When Ga5N2PAs2 (R3m) (-2.4% biaxial strain in the (0001) plane) is calculated with r2SCAN, the volume per atom is 17 Å^3/atom.

When AuCoO2 (P6_3/mmc) is calculated with PET-OMat-S (machine-learned potential), the volume per atom is 11 Å^3/atom.

We ran r2SCAN on TiCoCu (I4mm) and found that its volume per atom is 13 Å^3/atom.

When Pb5SnS5Se (Pm) (-1% uniaxial strain along [100]) is calculated with PET-MAD-S 1.6 (machine-learned potential), the volume per atom is 27 Å^3/atom.

When Pd12CoSn3 (P4/mmm) is calculated with PBEsol, the volume per atom is 15 Å^3/atom.

We ran PBEsol on AgInSn (C2/m) (-1% uniaxial strain along [001]) and found that its volume per atom is 24 Å^3/atom.

We ran PBEsol on Hf3IrPdIn3 (P-6) (+2% biaxial strain in the (11-20) plane) and found that its volume per atom is 20 Å^3/atom.

We ran r2SCAN on BaCu2BiSb (Pmmn) and found that its volume per atom is 25 Å^3/atom.

When HfCr2N (Cm) is calculated with PBEsol (remark: doubtful), the volume per atom is 12 Å^3/atom.

When Cr2NiCu (P4/mmm) is calculated with PBEsol, the volume per atom is 11 Å^3/atom.

We ran EAM (force field) on Al2AgCu4 (R3m) and found that its volume per atom is 14 Å^3/atom.

When Ag3CuSe2 (R32) is calculated with r2SCAN+SOC, the volume per atom is 21 Å^3/atom.

When Fe2Pd9Bi (I4/mmm) is calculated with SevenNet-0 (machine-learned potential) (remark: not the ground state), the volume per atom is 16 Å^3/atom.

When ZrHg2Sb (I-4m2) (-0.8% biaxial strain in the (001) plane) is calculated with LDA, the volume per atom is 21 Å^3/atom.

We ran PET-MAD-S 1.6 (machine-learned potential) on LiMoPO (Pmma) and found that its volume per atom is 14 Å^3/atom.

We ran r2SCAN on Sn6GeSi5 (P3m1) (-0.75% biaxial strain in the (11-20) plane) and found that its volume per atom is 27 Å^3/atom.

We ran r2SCAN+D3(BJ) on α-Ti3AlC2 (-1% biaxial strain in the (11-20) plane) and found that its volume per atom is 12 Å^3/atom.

When CdI2-type MgI2 (P-3m1) is calculated with rev-vdW-DF2, the volume per atom is 34 Å^3/atom. Measurements on it find a volume of 34.18 Å³/atom (150 K, diffraction).

When FeCo2Sn (P4/mmm) (+1.6% biaxial strain in the (001) plane) is calculated with r2SCAN, the volume per atom is 14 Å^3/atom.

When LaCuPb (P6_3mc) (-1.5% biaxial strain in the (10-10) plane) is calculated with PET-OMAD-S (machine-learned potential), the volume per atom is 24 Å^3/atom.

We ran HSE06+D3 on Ga2TeSe (P3m1) and found that its volume per atom is 28 Å^3/atom.

We ran r2SCAN on Cr6GaGe (Pm-3) (+2.4% biaxial strain in the (001) plane) and found that its volume per atom is 12 Å^3/atom.

We ran r2SCAN on Sc6S (P-31m) and found that its volume per atom is 24 Å^3/atom.

When Ti3Co2Si3 (Cmcm) (-2.4% uniaxial strain along [010]) is calculated with r2SCAN, the volume per atom is 13 Å^3/atom.